DFT results

CsLaTe2 (space group R-3m) by PBEsol → bulk modulus 27 GPa
vanadium diselenide (space group P-6m2), two-dimensional structure, 2 layers thick by LDA → work function 5.79 eV; vs observed: VSe2 (P-3m1): work function 5 eV (film, 1 layer, 300 K, synchrotron photoemission)
ordered ZnSn0.5Ge0.5N2 (space group Pmn2_1) by PET-OMAD-S (machine-learned potential) → formation energy -0.20 eV/atom
WIr3Co2 (space group C2/m), (1 1 0) surface, 5.1 Å thick by HSE06 → work function 4.65 eV
FePt2, (10-10) slab, ~15 Å thick, outermost Fe replaced by Mn by HSE06 → calculated band gap 0.00 eV
MgGa (space group P-6m2), Ge on the Ga site (GeGa), substitution level 1/18 by r2SCAN+rVV10 (remark: doubtful) → density of states within about 0.4 eV of the Fermi level 0.320 states/eV per atom
MnSbTe (space group P3m1), two-dimensional structure, 2 layers thick by HSE06 (remark: doubtful) → work function 5.16 eV
Fe5Ir7 (space group Cmmm) by r2SCAN (remark: not the ground state) → calculated band gap 0.00 eV
Cr3Mn3Te8 (space group R-3m), Mg substituting for Mn (6-fold site), 1 in 6 by r2SCAN → lattice constant a 8.188 Å, lattice constant c 20.05 Å, mean distance from the doped site to its 6 nearest neighbours 2.886 Å, change in volume per atom 0.256 %
RuNi3Si4 (space group R3), neutral vacant Si site (VSi) (next to 5 Ni, 2 Ru and 6 Si), periodic cell with 32 atoms by r2SCAN → mean outward shift of the defect site's first shell of neighbours -0.018 Å, largest shift of a host atom 0.136 Å
SrGe2I6 (space group C2/m), two-dimensional structure, 2 layers thick by rev-vdW-DF2 → ionization energy 6.31 eV
CaMgCu (space group P31m), Au on the Cu site (AuCu) (next to 3 Ca and 6 Mg), substitution level 1/18 by SCAN+rVV10 (remark: doubtful: it includes the strain energy of another functional's geometry) → substitution energy -1.99 eV